First-principles data

Within WC, V$_{2}$RuCoSi$_{2}$ (space group Pmn2$_{1}$) (+1.2% shear strain between [010] and [001]) is found to have a theoretical band-gap energy of 0.00 eV.
Within DFT-PBEsol, K$_{6}$NbPSe$_{8}$ (space group R3) is found to have a theoretical band-gap energy of 1.85 eV.
Mg$_{3}$Cd$_{4}$HgS$_{8}$ (space group Pm) was studied in HSE06@PBE, where its theoretical band-gap energy equals 2.42 eV.
Ti$_{8}$Si$_{5}$Ge$_{3}$ (space group Pm) (+3% uniaxial strain along [010], other dimensions held) was studied in DFT-PBEsol, where its theoretical band-gap energy equals 0.00 eV.
CsY2CAs (space group P4mm) (-0.5% biaxial strain in the (001) plane) was studied in HSE06@PBE, where its theoretical band-gap energy equals 1.17 eV.
InGaAl2O6 (space group R3) (+2.4% uniaxial strain along [0001]) was studied in DFT-PBEsol, where its theoretical band-gap energy equals 2.97 eV.
Ba$_{3}$Mg$_{2}$HgB$_{3}$O$_{9}$F$_{3}$ (space group R3) was studied in PBEsol+D3(BJ), where its theoretical band-gap energy equals 2.71 eV.
Within revPBE+D3(BJ), wurtzite cadmium sulphide is found to have a theoretical band-gap energy of 1.26 eV. As measured, CdS (P63mc) has a band gap of 2.58 eV (at 1.3 K).
Mg$_{10}$AlAs (space group Amm2) (-2.4% uniaxial strain along [010]) was studied in RPBE, where its theoretical band-gap energy equals 0.00 eV.
tetragonal potassium hexachlorostannate(IV) was studied in DFT-PBEsol, where its theoretical band-gap energy equals 2.65 eV.
CdZnO$_{2}$ (space group P$\bar{4}$m2) (+2.4% biaxial strain in the (001) plane, other dimensions held) was studied in DFT-PBEsol, where its theoretical band-gap energy equals 0.00 eV.
Within GW (G0W0@PBE), LaScO3 (space group P3m1) is found to have a theoretical band-gap energy of 5.37 eV. In experiments on LaScO3 (Pnma), the band gap is 6.0 eV (onset of optical conductivity).
Ga$_{2}$PAs (space group P$\bar{4}$m2) (on the lattice of In2PAs) was studied in B3LYP, where its theoretical band-gap energy equals 0.00 eV. When unstrained Ga2PAs (alloy, F-43m) is measured, the band gap is 2.0 eV (300 K).
Within HSE06@PBE, zinc-blende BP (space group F-43m) is found to have a theoretical band-gap energy of 1.96 eV. In the lab, it shows a band gap of 2.0 eV (zinc blende).
Within DFT-PBEsol, PdCoGaAl (space group P4mm) (at 4 GPa) is found to have a theoretical band-gap energy of 0.00 eV.
Within DFT-HSE06, Ba$_{2}$TiSnO$_{6}$ (space group P4/mmm) (+1% biaxial strain in the (001) plane, other dimensions held) (remark: doubtful: the step to a band edge, which was taken from another method's bands, may not hold here) is found to have a theoretical band-gap energy of 3.18 eV.
Sr2PbSnO6 (space group P4/mmm) (at 5 GPa) was studied in WC, where its theoretical band-gap energy equals 0.20 eV.
Within DFT-HSE06, Sc$_{3}$GaN$_{4}$ (space group Pm$\bar{3}$m) is found to have a theoretical band-gap energy of 0.47 eV.
Rb$_{2}$Sn$_{2}$O$_{3}$ (space group R$\bar{3}$m) (+1% biaxial strain in the (0001) plane, other dimensions held) was studied in DFT-PBE, where its theoretical band-gap energy equals 1.27 eV.
Within DFT-PBEsol, GaAlAs$_{2}$ (space group Cm) (P3m1 order) is found to have a theoretical band-gap energy of 0.50 eV.
W$_{3}$MoSe$_{4}$Te$_{4}$ (space group P3m1) was studied in DFT-PBE, where its theoretical band-gap energy equals 0.16 eV.
Ti3C2Si (space group P63/mmc) (+0.8% biaxial strain in the (0001) plane) was studied in DFT-PBE, where its theoretical band-gap energy equals 0.00 eV. In experiments on unstrained Ti3C2Si (P63/mmc), the band gap is 0 eV (a metal, no gap).
Within DFT-PBEsol, Cd$_{5}$S$_{2}$Se$_{2}$Te (space group I$\bar{4}$m2) (-4.5% uniaxial strain along [001], other dimensions held) is found to have a theoretical band-gap energy of 0.59 eV.
TaW$_{2}$MoN$_{4}$ (space group P$\bar{3}$m1) was studied in DFT-PBEsol, where its theoretical band-gap energy equals 0.00 eV.
Within PBE+D3(BJ), SnGe$_{3}$ (space group R3m) (+1% biaxial strain in the (11-20) plane) is found to have a theoretical band-gap energy of 0.00 eV.
Within DFT-PBEsol, Hg$_{2}$Zn$_{2}$TeSe$_{3}$ (space group Fmm2) is found to have a theoretical band-gap energy of 0.00 eV.
KScSiO$_{4}$ (space group P6$_{3}$) (on the lattice of KAlSiO4) was studied in SCAN, where its theoretical band-gap energy equals 4.87 eV.
Li$_{2}$Sn$_{2}$O$_{5}$ (space group Ccc2) was studied in DFT-PBEsol, where its theoretical band-gap energy equals 1.88 eV.
In3Al3N4P2 (space group P3m1) was studied in DFT-PBE, where its theoretical band-gap energy equals 0.00 eV.
Within GW (G0W0@PBEsol), AlN (space group F-43m) (+1.5% biaxial strain in the (111) plane) is found to have a theoretical band-gap energy of 4.60 eV. In the lab, unstrained AlN (zincblende, F-43m) shows a band gap of 5.34 eV.
Mg2ZnO3 (space group P3m1) was studied in HSE06@PBE, where its theoretical band-gap energy equals 3.84 eV.
Within DFT-PBEsol, Ga5AlP3Sb3 (space group R3) is found to have a theoretical band-gap energy of 0.00 eV.